| Compound | Space group | Method | Atomic volume [Å3/atom] | experiment |
|---|---|---|---|---|
| YAgS2 | P21/c | r2SCAN meta-GGA | 22.7 | - |
| orthorhombic Tl₃BaInI₆ | Cmc2₁, orthorhombic | r2SCAN+rVV10 | 42.4 | - |
| rhombohedral Ac₂GeI₂ | R3̄m, rhombohedral | r2SCAN+rVV10 | 41.2 | - |
| orthorhombic Li₂SiN₂ | Ibam, orthorhombic | r2SCAN meta-GGA | 9.6 | - |
| monoclinic CaMg₂GaN₃ | Cm, monoclinic | r2SCAN meta-GGA | 13.0 | - |
| TaO2I | Cmcm | rev-vdW-DF2 | 19.2 | - |
| cubic NbRuAs | F4̄3m, cubic | r2SCAN meta-GGA | 17.4 | - |
| Li3Sc(BO3)2 | P312 | r2SCAN meta-GGA | 9.6 | Li3Sc(BO3)2 (P21/c): volume 9.69 Å³/atom (293 K, diffraction) |
| cubic Ho₃GaC | Pm3̄m, cubic | r2SCAN meta-GGA | 22.2 | - |
| cubic CaF₂ | Fm3̄m, cubic | r2SCAN meta-GGA | 13.4 | volume 13.59 Å³/atom (diffraction) |
| trigonal Mg₃Ga₄Se₉ | P3̄m1, trigonal | r2SCAN+rVV10 | 23.5 | - |
| AuCu3-type YTl3 | Pm-3m | r2SCAN meta-GGA | 26.5 | volume 25.63 Å³/atom (diffraction) |
| Li2TiS2 | P-3m1 | r2SCAN meta-GGA | 15.7 | - |
| orthorhombic KSrP | Pnma, orthorhombic | r2SCAN+rVV10 | 31.3 | - |
| tetragonal KN₃ | I4/mcm, tetragonal | r2SCAN meta-GGA | 16.3 | volume 16.62 Å³/atom (diffraction) |
| tetragonal LiCrSe₂ | I4₁/amd, tetragonal | r2SCAN+rVV10 | 18.2 | - |
| zinc-blende MgS | - | r2SCAN meta-GGA | 22.7 | MgS (Fm-3m): volume 17.61 Å³/atom (diffraction) |
| monoclinic AgCuHgI₂Br₂ | C2, monoclinic | r2SCAN+rVV10 | 31.1 | - |
| rhombohedral Li₂MgB₂ | R3̄m, rhombohedral | r2SCAN+rVV10 | 13.5 | - |
| rhombohedral NaLi₅Sn₂ | R3̄m, rhombohedral | r2SCAN meta-GGA | 19.1 | - |
| rhombohedral CdAlSbTe | R3m, rhombohedral | r2SCAN meta-GGA | 32.0 | - |
| rhombohedral DyPaN₂ | R3̄m, rhombohedral | r2SCAN meta-GGA | 14.8 | - |
| tetragonal GeSiO₄ | I4̄, tetragonal | HSE06 hybrid DFT | 15.8 | - |
| cubic CsSrIrH₆ | F4̄3m, cubic | r2SCAN meta-GGA | 15.2 | - |